Calculated properties

Na₂LiBi [P6₃/mmc] was studied in PBEsol, where its Hill-averaged shear modulus GH equals 15.33 GPa, its E_Hill equals 36.92 GPa, its C11 equals 47.24 GPa, its C12 equals 11.43 GPa, its C13 equals 6.95 GPa and its C33 equals 42.97 GPa.

NaLi2BiI6 [R3] was studied in PBEsol, where its static εr equals 12.3.

CaMg₂P₂ [P3̄m1] was studied in r²SCAN, where its a equals 4.228 Å, its lattice constant c equals 6.952 Å, its theoretical density equals 2.325 g/cm^3 and its mean distance to the closest neighbouring atom equals 2.651 Å.

Within r²SCAN, Mg2RuGa3 [R-3m] (-2% biaxial strain in the (0001) plane) (remark: without LO-TO splitting) is found to have a top zone-centre optical mode of 331 cm⁻¹.

Na₂CuGaF₆ [C2/m] was studied in r²SCAN, where its average distance from the Na site to its 4 nearest neighbors equals 2.251 Å.

Within r²SCAN, Ca2PtAuP2 [P-6m2] (+1.5% biaxial strain in the (001) plane) is found to have a lattice strain perpendicular to the (001) planes of -1.203 %.

Within optB86b-vdW, HfGaAl [Imma] is found to have an E_form of -0.43 eV atom⁻¹.

W₂V₂CN₃ [Cmmm] was studied in r²SCAN, where its theoretical density equals 11.37 g/cm^3, its mean distance to the closest neighbouring atom equals 2.083 Å, its a equals 6.010 Å, its b equals 8.434 Å, its lattice constant c equals 3.018 Å and its average distance from the W site to its 6 nearest neighbors equals 2.123 Å.

Within r²SCAN, beryllium telluride [F4̄3m] (-2.25% axial strain along [110] at fixed cross-section) (remark: without LO-TO splitting) is found to have a top zone-centre optical mode of 477 cm⁻¹. When BeTe (F-43m) is measured, the highest zone-centre phonon is 461 cm⁻¹ (film, Raman scattering).

Ti₂VMoN₄ [P6̄m2] was studied in PBEsol, where its V/N equals 9.3 A^3/atom.

Within PBEsol, Zr5TiN6 [P-6m2] is found to have a near-Fermi-level density of states (DOS, window half-width ≈ 0.4 eV) of 0.292 states/eV per atom.

CoPt8 [I4/mmm] (at 15 GPa) was studied in r²SCAN (remark: doubtful: two programs disagree under PBEsol), where its net spin moment equals 0.44 Bohr magnetons per atom.

Within r²SCAN, LuAgCuZn₃ [Amm2] is found to have a V/N of 16.4 A^3/atom.

Within MS2, copper nitride [Pm3̄m] ((110) plane strained biaxially by +2.4%, remaining dimensions unchanged) is found to have a total energy per atom referenced to zero strain of 12.34 meV atom⁻¹ and an average of the two in-plane principal stresses (tension taken as positive) of 6.365 GPa.

Sr₃GeN₃ [R3̄] was studied in PBEsol (remark: doubtful: the gap is so narrow that the bands may be inverted), where its hole conductivity effective mass (directional harmonic mean) equals 0.987 m₀.

black P [Cmce] (+4.5% shear strain between [100] and [001]) was studied in HSE06+D3(BJ), where its calculated band gap equals 0.00 eV. In experiments on unstrained P (orthorhombic layered black phosphorus, Cmce), the band gap is 0.3 eV (electrical measurements).

Within HISS, Pd4ZnCuAl2 [Cmmm] is found to have a longitudinal wave speed cL in a polycrystal of 4.922 km s⁻¹, a transverse sound velocity vt of the polycrystalline aggregate of 2.165 km s⁻¹ and a Debye temperature from elastic wave velocities of 303.1 K.

Within r2SCAN+D3(BJ), Al₃GaP₄ [Amm2] is found to have a maximum phonon frequency at Γ (simulation cell) of 472.1 cm⁻¹ and an enthalpy of mixing ΔH_mix from the P42/mnm end members AlP and GaP of 3.419 meV atom⁻¹.

Within PET-OMat-S (machine-learned potential), YMgGa [P6₃mc] (4 GPa) (remark: without LO-TO splitting) is found to have a top zone-centre optical mode of 309 cm⁻¹.

Within HSE06, BaCaMo2O8 [I-4] (remark: doubtful) is found to have a hole conductivity effective mass (directional harmonic mean) of 2.551 m₀.

Within PET-OMat-S (machine-learned potential), HfTiN [P3m1] is found to have a C44 of 52.02 GPa, a νH of 0.292, a longitudinal wave speed cL in a polycrystal of 5.288 km s⁻¹, a transverse sound velocity vt of the polycrystalline aggregate of 2.867 km s⁻¹ and a Debye temperature from elastic wave velocities of 394.4 K.

In₄BAs₂PSb₂ [Cm] ((001) plane strained biaxially by -2.4%, remaining dimensions unchanged) was studied in MACE-MPA-0 (machine-learned potential), where its softest optical mode frequency at q = 0 (negative if unstable) equals 42.90 cm⁻¹.

Within PBEsol, Zr₂Pt₂GeSn [R3m] is found to have a C13 of 101.1 GPa, a C33 of 256.4 GPa, a C44 of 60.70 GPa, a νH of 0.310, a longitudinal wave speed cL in a polycrystal of 4.798 km s⁻¹ and a transverse sound velocity vt of the polycrystalline aggregate of 2.515 km s⁻¹.

diiron carbide [I4/mcm] was studied in AM05, where its net spin moment equals 1.13 Bohr magnetons per atom. As measured, Fe2C (ε) has a saturation moment per atom of 1.15 μB.

KAgGa₂S₄ [I4̄2m] was studied in AM05 (remark: doubtful), where its hole conductivity effective mass (directional harmonic mean) equals 1.565 m₀.

In₃Ga₂As₅ [R3m] (-1.5% isotropic strain within the (0001) plane) was studied in PBEsol, where its softest optical mode frequency at q = 0 (negative if unstable) equals 32.30 cm⁻¹.

Within r2SCAN+rVV10, MnAg₂AuS₄ [I4̄2m] (-0.5% isotropic strain within the (001) plane) is found to have a near-Fermi-level density of states (DOS, window half-width ≈ 0.2 eV) of 0.481 states/eV per atom, a spin polarization ratio near the Fermi energy of 51.99 %, a largest atomic spin magnetic moment of 3.006 Bohr magnetons, a total energy per atom referenced to zero strain of 0.079 meV atom⁻¹ and an average of the two in-plane principal stresses (tension taken as positive) of -0.131 GPa.

Within PET-MAD-S 1.6 (machine-learned potential), CsRb2I3 [P-3m1] is found to have a softest optical mode frequency at q = 0 (negative if unstable) of 37.19 cm⁻¹.

CsIS₃ [R3m] was studied in r²SCAN (remark: doubtful), where its static εr equals 8.6.

CaAg2Se2 [P-3m1] was studied in PET-OMAD-S (machine-learned potential), where its Hill-averaged shear modulus GH equals 20.94 GPa, its E_Hill equals 55.94 GPa, its C11 equals 89.46 GPa, its C12 equals 46.29 GPa, its C13 equals 40.05 GPa and its C33 equals 80.28 GPa.

InGa₂AlP₄ [P4̄2m] (+1% isotropic strain within the (001) plane) was studied in PBEsol, where its softest optical mode frequency at q = 0 (negative if unstable) equals 79.12 cm⁻¹.

Within LDA, Au2HgPbTe4 [I-42m] is found to have an E_form of -0.05 eV atom⁻¹.